[GGA-PBE] CoNi₂Si₆ [P-3m1], +0.75% equibiaxial strain in (0001): density of states within about 0.2 eV of the Fermi level = 0.206 states/eV per atom, energy relative to the unstrained cell = 1.543 meV/atom, mean in-plane stress, positive in tension = 2.505 GPa
[GGA-PBEsol] ordered Sc₀.₅Al₀.₅N [P-3m1], (0001) in-plane biaxial strain of +1.5%, no out-of-plane cell relaxation: mean distance to the nearest neighbour = 2.148 Å, shortest distance from N to its first shell of neighbours = 2.098 Å, longest distance from N to its first shell of neighbours = 2.208 Å
[GGA-PBEsol] As₂Ga₃Sb [C222]: calculated band gap = 0.0 eV
[r²SCAN] ordered Ta₀.₅Nb₀.₅S₄ [P422]: density of states within about 0.2 eV of the Fermi level = 0.209 states/eV per atom
[LDA] dichromium pentoxide [Pmmn] (remark: doubtful: it relaxed to a cell whose proportions differ from the given one's by over 8%): volume = 11 Å³/atom
[GGA-PBEsol] Co₄NV₄ [Imm2], -3% strain applied along the [010] axis: longest distance from N to its first shell of neighbours = 1.937 Å, mean transverse strain = 1.308 %
[SevenNet-l3i5 (machine-learned potential)] Fe₂Si₂Zr [I4/mmm]: volume = 14 Å³/atom
[r²SCAN] ClPPbSb, atomically thin sheet (remark: doubtful): work function = 3.9 eV
[GGA-PBE] Mn2PBr [Cm], -2% uniaxial strain along [100]: longest distance from P to its first shell of neighbours = 2.466 Å, mean transverse strain = 0.525 %
[PET-MAD-S 1.6 (machine-learned potential)] CMoSiZr [R3m]: elastic constant C44 = 106.6 GPa, Poisson's ratio (Hill average) = 0.287, longitudinal speed of sound in a polycrystal = 6.918 km/s, transverse speed of sound in a polycrystal = 3.783 km/s, elastic Debye temperature = 515.6 K
[r²SCAN] HfMoN₂ [P-6m2]: volume = 13 Å³/atom
[PBE+U] EuLiSb [Pnma]: net moment = 2.3 μB/atom
[GGA-PBE] ordered AlAs₀.₅Sb₀.₅ [P-4m2]: hole mass (harmonic mean over directions) = 0.178 m_e, shear modulus (Hill average) = 33.59 GPa, Young's modulus (Hill average) = 84.29 GPa, elastic constant C11 = 108.3 GPa, elastic constant C12 = 22.09 GPa
[GGA-PBE] ISe₈V₂ [I422], at the lattice parameters of Ta₂Se₈I: mean distance to the nearest neighbour = 2.489 Å, mean distance from the V site to its 8 nearest neighbours = 2.592 Å
[GGA-PBE] alpha-Sn [Fd-3m]: volume = 37 Å³/atom; vs measured: volume = 34.19 Å³/atom (diffraction)
[PBE0@PBE] GaS, sheet: electron affinity = 3.1 eV
[r²SCAN] SeSnTe, atomically thin sheet: electron affinity = 5.2 eV
[PET-MAD-S 1.6 (machine-learned potential)] ordered CGe₀.₅Si₂.₅ [Cm] (remark: without LO-TO splitting): top optical phonon = 706 cm-1
[HSE] germanium monoselenide, atomically thin sheet, biaxial strain ε∥ = +0.75%: calculated band gap = 1.6 eV
[LAK] A15 PtV₃, +3% strain applied along the [001] axis: calculated band gap = 0.0 eV; vs measured: unstrained PtV3 (A15, Pm-3n): band gap = 0 eV (a metal, no gap)
[PET-OMAD-S (machine-learned potential)] TiNbGe2Si2 [F222]: volume = 15 Å³/atom
[HSE06@PBE] IrNa₄O₆Ru [C2]: net moment = 0.2 μB/atom
[PET-OMat-S (machine-learned potential)] GeSe₈V₃, atomically thin sheet, biaxial strain ε∥ = +4.8%: energy relative to the unstrained cell = 32.55 meV/atom, mean in-plane stress, positive in tension = 2.739 N/m
[LDA] La₃NPb [Pm-3m], under 1 GPa pressure (remark: without LO-TO splitting): top optical phonon = 346 cm-1
[rev-vdW-DF2] Mo₃NbS₇Se [Pm], +1.5% equibiaxial strain in (001): volume = 19 Å³/atom
[LDA] CdPbSe₂ [R-3m]: lowest optical phonon at the zone centre (negative if imaginary) = 63.46 cm⁻¹
[GGA-PBE] ordered Ge₀.₇₅Si₀.₂₅ [P3m1], (0001) in-plane biaxial strain of -4.5%, no out-of-plane cell relaxation (remark: doubtful: the gap is so narrow that the bands may be crossed or inverted): calculated smallest direct gap = 0.650 eV
[r²SCAN] cubic perovskite LiO₃W [Pm-3m]: calculated band gap = 0.0 eV
[revPBE] CuLaO₆Zr₂ [P4/mmm]: mean electron mass = 0.44 m_e
[GGA-PBEsol] FeLiN [P6₃mc]: lowest optical phonon at the zone centre (negative if imaginary) = 62.02 cm⁻¹
[GGA-PBE] CoNiRuSi₆ [P3m1], -1% strain applied along the [11-20] axis: mean transverse strain = 0.365 %
[LDA] galena (lead(II) sulfide), +0.5% equibiaxial strain in (001) (remark: doubtful: the gap is so narrow that the bands may be crossed or inverted): calculated band gap = 0.0 eV; vs measured: unstrained PbS (NaCl type, Fm-3m): band gap = 0.42 eV (300 K, direct)